PET-OMAD-S (machine-learned potential) run on Nb2VS3 [R32] finished: bulk elastic modulus = 171 GPa
r²SCAN run on SnGe4Se4Te [R3m] finished: formation enthalpy = -0.17 eV per atom
r²SCAN run on In2Ga2PSb3 [P3m1], +1.6% uniaxial strain along [0001] finished: lattice parameter a = 4.347 Å, lattice constant c = 14.70 Å, mass per unit volume = 5.286 g/cc, average nearest-neighbour interatomic distance = 2.664 Å, shortest In–neighbor distance in the first coordination shell = 2.583 Å, largest In–ligand distance in the first coordination shell = 2.831 Å
r²SCAN run on BeCdZn2Se4 [Pmm2] (remark: without LO-TO splitting) finished: maximum zone-center phonon frequency (no LO-TO splitting) = 493 cm^-1
GGA-PBEsol run on Al4SbAs3 [P-43m] finished: bulk elastic modulus = 66 GPa
LDA+SOC run on VPd2Zn [P4/mmm], at the lattice parameters of VPd2Au finished: density of states within about 0.2 eV of the Fermi energy = 0.634 states/eV per atom, mean carrier speed at the Fermi energy = 4.091 10⁵ m/s
HSE run on LiFe2IO6 [R3] finished: formation enthalpy = -1.20 eV per atom
r²SCAN run on In4N3As [Pmm2] finished: formation enthalpy = -0.03 eV per atom
r²SCAN run on Ca2CoO3 [Immm] finished: lattice parameter a = 3.289 Å, unit-cell parameter b = 3.660 Å, lattice constant c = 12.18 Å, mass per unit volume = 4.238 g/cc, average nearest-neighbour interatomic distance = 2.028 Å
GGA-PBEsol run on La2LiZnSi2 [P-6m2] (remark: without LO-TO splitting) finished: maximum zone-center phonon frequency (no LO-TO splitting) = 467 cm^-1
r2SCAN+D3(BJ) run on AlSiS [R-3m], external pressure of 1 GPa finished: (V − V0)/V0 = -2.262 %
LDA run on ZrNiCuAl [F-43m] finished: average volume per atom = 13.8 Å^3/atom
LAK run on CaAl2C2 [P-3m1] finished: mh* (harmonic average over directions) = 0.486 m₀
mBEEF run on Ga3AlPAs3 [Pmm2], +0.5% biaxial strain in the (001) plane (remark: doubtful: the cell may not be fully relaxed) finished: strain-induced change in total energy = 0.839 meV atom⁻¹, avg. in-plane stress (+ = tension) = 0.825 GPa
HSE run on Rb4SSe [P4/mmm], +1% biaxial strain in the (001) plane, other dimensions held finished: calculated direct band gap = 2.748 eV, strain-induced change in total energy = 0.802 meV atom⁻¹, avg. in-plane stress (+ = tension) = 0.363 GPa
PBEsol+DMFT run on NiGaGe [P4/nmm] finished: long-time d-shell moment in the paramagnet (maximum over sites) = 0.046 Bohr magnetons, maximum instantaneous local moment of a d shell = 0.968 Bohr magnetons, ratio of the quasiparticle effective mass to the band mass = 1.107
CHGNet 0.3.0 (machine-learned potential) run on Cs2NaRhF6 [Fm-3m] finished: average volume per atom = 17.5 Å^3/atom
r²SCAN run on ScTaO4 [I41/a] (remark: without LO-TO splitting) finished: maximum zone-center phonon frequency (no LO-TO splitting) = 811 cm^-1
GGA-PBEsol run on ZnSiPBi [I212121] finished: lowest zone-centre optic mode frequency (negative when imaginary) = 48.44 cm^-1
AM05 run on Ba2Ag3Ga [Pmm2] finished: calculated E_gap = 0.00 eV
GGA-PBEsol run on SrAg6F8 [R-3], +3% uniaxial deformation along [1-100], cell otherwise fixed finished: calculated direct band gap = 0.788 eV
PET-MAD-S 1.6 (machine-learned potential) run on HfCuGaAl [Pmmm] (remark: without LO-TO splitting) finished: maximum zone-center phonon frequency (no LO-TO splitting) = 325 cm^-1
SevenNet-l3i5 (machine-learned potential) run on SrRh2B2N [I4/mmm], external pressure of 10 GPa finished: lowest zone-centre optic mode frequency (negative when imaginary) = 116.2 cm^-1
HSE03 run on Ni8SnGe [C2/m], at the lattice parameters of Pd8SnGe finished: calculated E_gap = 0.00 eV
r²SCAN run on Hf3PtCu2 [P4/mmm] finished: average volume per atom = 17.2 Å^3/atom
GGA-PBEsol run on Sc2GeTe [P63/mmc], +3.6% uniaxial deformation along [11-20], cell otherwise fixed finished: density of states within about 0.2 eV of the Fermi energy = 0.223 states/eV per atom, strain-induced change in total energy = 10.30 meV atom⁻¹, axial stress under uniaxial loading (tensile positive) = 3.996 GPa
r²SCAN run on AgAlSSe [I212121] finished: lattice parameter a = 5.763 Å, unit-cell parameter b = 5.959 Å, lattice constant c = 10.63 Å, mass per unit volume = 4.474 g/cc, average nearest-neighbour interatomic distance = 2.372 Å
PET-OMAD-S (machine-learned potential) run on Au2ZnCl4 [I-4] finished: average volume per atom = 24.5 Å^3/atom
GGA-PBEsol run on Sr2YAgS4 [P2/m], at the lattice parameters of Sr2YAgSe4 (remark: without LO-TO splitting) finished: maximum zone-center phonon frequency (no LO-TO splitting) = 247 cm^-1
LDA run on AlIn2N3 [Imm2] finished: average volume per atom = 13.4 Å^3/atom
r2SCAN+D3(BJ) run on wurtzite HgS finished: average volume per atom = 25.8 Å^3/atom [experiment: HgS (F-43m): volume = 25.05 Å³/atom (diffraction)]
HSE run on Ga2AlB2N5 [R3m] finished: calculated direct band gap = 4.620 eV, mh* (harmonic average over directions) = 0.590 m₀